DFT results

According to SevenNet-0+D3(BJ) (machine-learned potential), GaScO3 in C2/m, monoclinic has a ΔEf of -2.81 eV per atom.

According to PW91, InGa3N3Sb in Pmm2, orthorhombic (remark: doubtful: it includes the strain energy of another functional's geometry) has a ΔEf of -0.04 eV per atom.

At the PET-OMAD-S (machine-learned potential) level, SiSb2 in Pa-3, cubic shows a ΔEf of 0.20 eV per atom.

According to GGA-PBEsol, CoGa3 in P4_2/mnm, tetragonal (remark: doubtful: it includes the strain energy of another functional's geometry) has a ΔEf of -0.29 eV per atom. Measurements on it find a formation enthalpy of -117.6 kJ/mol (powder, 298 K, direct synthesis calorimetry).

At the PBE+D3(BJ) level, ordered Mg0.5Zn0.5O in P-4m2, tetragonal (remark: doubtful: it includes the strain energy of another functional's geometry) shows a ΔEf of -2.06 eV per atom.

At the GGA-PBEsol level, HfSO5 in Pnma, orthorhombic (remark: doubtful: it includes the strain energy of another functional's geometry) shows a ΔEf of -2.31 eV per atom.

According to MACE-MPA-0 (machine-learned potential), Ni4N in P-43m has a ΔEf of 0.22 eV per atom.

According to SevenNet-0 (machine-learned potential), Y3Sc2GaN6 in Cm, monoclinic has a ΔEf of -1.48 eV per atom.

At the GGA-PBE level, TaCrN2 in P-6m2, hexagonal (remark: not the ground state) shows a ΔEf of -0.68 eV per atom.

According to SevenNet-l3i5 (machine-learned potential), ZnNiB in Pmn2_1, orthorhombic has a ΔEf of -0.09 eV per atom.

At the GGA-PBE level, MgTiO3 in I4/mcm, tetragonal shows a ΔEf of -2.73 eV per atom. In experiments on MgTiO3 (R-3), the formation enthalpy is -1572 kJ/mol (powder, 298 K, quoted from thermochemical tables).

At the rev-vdW-DF2 level, ordered Cd0.5Zn0.5S0.5Se0.5 in P-6m2, hexagonal shows a ΔEf of -0.37 eV per atom.

According to LDA, RuCoSi4 in R-3m (remark: doubtful: it includes the strain energy of another functional's geometry) has a ΔEf of -0.45 eV per atom.

According to r²SCAN, MoAu7 in Fm-3m (remark: doubtful: it includes the strain energy of another functional's geometry) has a ΔEf of 0.21 eV per atom.

According to PET-MAD-S 1.6 (machine-learned potential), Tl2As2HfS6 in P-3, trigonal has a ΔEf of -0.78 eV per atom.

According to LDA, HgCd3S2Se2 in Pmm2 (remark: doubtful: it includes the strain energy of another functional's geometry) has a ΔEf of -0.50 eV per atom.

According to r²SCAN, W3NbO8 in P2/m, monoclinic has a ΔEf of -2.18 eV per atom.

At the SevenNet-l3i5 (machine-learned potential) level, Ge3ZrSn2O9 in P-3m1, trigonal shows a ΔEf of -1.40 eV per atom.

According to r²SCAN, Hg6SeTe5 in P2/m, monoclinic has a ΔEf of -0.07 eV per atom.

According to GGA-PBE, ordered W0.5Mo0.5S1.5Se0.5 in P3m1, trigonal (remark: doubtful: it includes the strain energy of another functional's geometry) has a ΔEf of -0.80 eV per atom.

At the AM05 level, full-Heusler MnFe2Ge (remark: not the ground state; doubtful: it includes the strain energy of another functional's geometry) shows a ΔEf of -0.13 eV per atom.

At the AM05 level, ScPdZn in Cmcm, orthorhombic (remark: doubtful: it includes the strain energy of another functional's geometry) shows a ΔEf of -0.71 eV per atom.

At the GGA-PBEsol level, AlB2N2Sb in Cm, monoclinic shows a ΔEf of -0.47 eV per atom.

According to GGA-PBEsol, RbBaI3 in Pnma has a ΔEf of -1.88 eV per atom.